Calculated properties

When LaCu2InO4 in P-3m1 is calculated with HSE06, the wavenumber of the lowest-lying optical phonon at the Brillouin zone centre (negative if imaginary) is 33.00 cm⁻¹.
We ran BEEF-vdW on Ag2HgSnS3Se in Cm (uniaxially strained by +1% along [010]) and found that its wavenumber of the lowest-lying optical phonon at the Brillouin zone centre (negative if imaginary) is 19.35 cm⁻¹.
We ran r2SCAN on Zr2O in P-3m1 and found that its wavenumber of the lowest-lying optical phonon at the Brillouin zone centre (negative if imaginary) is 114.4 cm⁻¹.
We ran PBEsol on Mg4AuSn in I422 and found that its wavenumber of the lowest-lying optical phonon at the Brillouin zone centre (negative if imaginary) is 67.65 cm⁻¹.
When SnHg5Se5Te in P3m1 is calculated with PET-OMat-S (machine-learned potential), the wavenumber of the lowest-lying optical phonon at the Brillouin zone centre (negative if imaginary) is -68.08 cm⁻¹.
We ran rVV10 on CaMgVI6 in P312 (+1% biaxial strain in the (0001) plane) and found that its wavenumber of the lowest-lying optical phonon at the Brillouin zone centre (negative if imaginary) is 42.43 cm⁻¹.
When alpha-tungsten diphosphide is calculated with PET-MAD-S 1.6 (machine-learned potential), the wavenumber of the lowest-lying optical phonon at the Brillouin zone centre (negative if imaginary) is 127.4 cm⁻¹.
When AuAlF6 in R-3 (on the lattice of CuAlF6) is calculated with PBEsol (remark: doubtful: a missing or small moment may come from starting with too little spin, or none), the wavenumber of the lowest-lying optical phonon at the Brillouin zone centre (negative if imaginary) is -193.7 cm⁻¹.
We ran HSE06 on GaSiSb in P-3m1 and found that its wavenumber of the lowest-lying optical phonon at the Brillouin zone centre (negative if imaginary) is 45.24 cm⁻¹.
When tetragonal germanium dioxide is calculated with LDA, the wavenumber of the lowest-lying optical phonon at the Brillouin zone centre (negative if imaginary) is 148.7 cm⁻¹, the ε_∞ (isotropic average) is 4.302, the static refractive index n(0) averaged over directions is 2.074 and the linear birefringence (e-ray index minus o-ray index) is 0.076. In experiments on it, the electronic permittivity is 4.1 (in the basal plane) and the refractive index is 2.016 (crystalline, 6-coordinated Ge, at 589 nm, mean over crystal directions if anisotropic). In experiments on GeO2 (hexagonal, P3121), the size of the birefringence is 0.04.
We ran LDA on AgHSe in Aem2 and found that its wavenumber of the lowest-lying optical phonon at the Brillouin zone centre (negative if imaginary) is 34.57 cm⁻¹.
When BaAlGaSe4 in Ama2 (under uniaxial strain of +3% in the [001] direction, other dimensions fixed) is calculated with r2SCAN, the wavenumber of the lowest-lying optical phonon at the Brillouin zone centre (negative if imaginary) is 37.66 cm⁻¹, the ε_∞ (isotropic average) is 4.934 and the static refractive index n(0) averaged over directions is 2.221.
When ZnYScAl in F-43m is calculated with HISS, the wavenumber of the lowest-lying optical phonon at the Brillouin zone centre (negative if imaginary) is 148.6 cm⁻¹.
When NbPd in P4/nmm is calculated with HSE06, the wavenumber of the lowest-lying optical phonon at the Brillouin zone centre (negative if imaginary) is 142.2 cm⁻¹.
We ran MACE-MPA-0 (machine-learned potential) on BaMnPF in P4/nmm (remark: doubtful: it relaxed to a cell whose proportions differ from the given one's by over 8%) and found that its wavenumber of the lowest-lying optical phonon at the Brillouin zone centre (negative if imaginary) is -74.19 cm⁻¹.
We ran PBEsol on MgZnS2 in I-42d and found that its wavenumber of the lowest-lying optical phonon at the Brillouin zone centre (negative if imaginary) is 97.03 cm⁻¹.
We ran PET-OMAD-S (machine-learned potential) on TaCr2 in Fd-3m (under uniaxial strain of +2% in the [111] direction, other dimensions fixed) and found that its wavenumber of the lowest-lying optical phonon at the Brillouin zone centre (negative if imaginary) is 137.4 cm⁻¹.
When Mg5SSe3Te in R3m is calculated with r2SCAN, the wavenumber of the lowest-lying optical phonon at the Brillouin zone centre (negative if imaginary) is 32.20 cm⁻¹.
When Hf2ZrSnSe8 in P3m1 is calculated with PET-OMat-S+D3(BJ) (machine-learned potential), the wavenumber of the lowest-lying optical phonon at the Brillouin zone centre (negative if imaginary) is 18.28 cm⁻¹.
When Cd2TiSe2S2 in Fmm2 (fixed Cd2SnSe2S2 cell) is calculated with r2SCAN, the wavenumber of the lowest-lying optical phonon at the Brillouin zone centre (negative if imaginary) is 43.61 cm⁻¹, the ε_∞ (isotropic average) is 6.080 and the static refractive index n(0) averaged over directions is 2.466.
We ran PBEsol on KNaTl2I4 in P2/m (uniaxially strained by +3% along [100]) and found that its wavenumber of the lowest-lying optical phonon at the Brillouin zone centre (negative if imaginary) is 20.77 cm⁻¹, its ε_∞ (isotropic average) is 4.372 and its static refractive index n(0) averaged over directions is 2.091.
We ran SevenNet-l3i5 (machine-learned potential) on LiRb2TeF in P4/mmm and found that its wavenumber of the lowest-lying optical phonon at the Brillouin zone centre (negative if imaginary) is -319.2 cm⁻¹.
We ran PBEsol on stolzite (lead tungstate) (initial symmetry C2/c) and found that its wavenumber of the lowest-lying optical phonon at the Brillouin zone centre (negative if imaginary) is 53.00 cm⁻¹, its ε_∞ (isotropic average) is 5.051, its static refractive index n(0) averaged over directions is 2.247 and its linear birefringence (e-ray index minus o-ray index) is -0.071. Measurements on PbWO4 (I41/a) find an electronic permittivity of 4.3 (single crystal, in the basal plane, 293 K, infrared reflectivity oscillator fit), a refractive index of 2.269 (stolzite, at 589 nm) and a size of the birefringence of 0.08 (stolzite, at 589 nm).
We ran PBEsol on MoFeIr2 in I-4m2 and found that its wavenumber of the lowest-lying optical phonon at the Brillouin zone centre (negative if imaginary) is 127.2 cm⁻¹.